crystal	space group	observed	functional	volume [Å³ per atom]
cubic TaMnFeRu	F-43m	-	r²SCAN	14.1
hexagonal La3TaBi2Sb3	P63/mcm	-	r2SCAN+rVV10	28.4
LiGaAl	Cmcm	-	PBE	16.3
TlGeI2Cl	Cm	-	r2SCAN+rVV10	36.7
hexagonal K2GaAlSi2	P-6m2	-	r2SCAN+rVV10	27.3
NbRhP	Pnma	-	r2SCANh	14.0
monoclinic AgTaSiO5	Cc	-	r²SCAN	12.6
hexagonal LaPt2B	P6222	volume 17.38 Å³/atom (diffraction)	r2SCAN+rVV10	17.5
tetragonal TiNb10Cu	P4/nmm	-	r²SCAN	17.4
CsAu3S2	P-3m1	volume 28.11 Å³/atom (diffraction)	r2SCAN+rVV10	27.8
orthorhombic Rb3NbTe4	Cmc21	-	r2SCAN+rVV10	42.1
orthorhombic bismuth sulfobromide (BiSBr)	Pnma	volume 26.00 Å³/atom (diffraction)	PBE+D3	30.0
orthorhombic KCuZrTe3	Cmcm	-	r2SCAN+rVV10	28.9
α-silver gallium oxide	R-3m	AgGaO2 (Pna21): volume 13.59 Å³/atom (293 K, diffraction)	HSE06	12.0
tetragonal sodium tetrafluoroborate (NaBF4)	I41/a	NaBF4 (Cmcm): volume 12.11 Å³/atom (diffraction)	r2SCAN+rVV10	10.4
cubic RhAsS	P213	-	r2SCANh	16.2